Simulation summary

Crystal; Space group; System; measured; Theory; Remark; Result
Y4BiAsO4; Cmmm; -; -; HSE12s; -; volume 19.1 Å³ per atom
In3P2As; P-3m1; -0.5% uniaxial strain along [0001]; -; r²SCAN; -; calculated bandgap 0.00 eV
LuInGa₂N₄; I4̄; -; -; PBEsol; -; θD from elastic constants 390.4 K
MgCd₅ZnTe₇; R3m; -; -; r²SCAN; without LO-TO splitting; highest phonon wavenumber at q = 0 (without LO–TO splitting) 270 cm⁻¹
mercury gallium selenide; P4̄2m; -; -; PBEsol; -; volume 25.4 Å³ per atom
Ru2Si; Fm-3m; -; -; RPA@PBEsol; doubtful: it includes the strain energy of another functional's geometry; E_form -0.02 eV/atom
Al₃PAs₂; P3m1; +2.4% biaxial strain in the (0001) plane; -; DD-r2SCANH; -; calculated bandgap 2.19 eV
3R-molybdenum ditelluride; R3m; at 3 GPa; MoTe2 (P63/mmc) at ambient pressure: volume = 24.96 Å³/atom (diffraction); rev-vdW-DF2; -; volume 24.1 Å³ per atom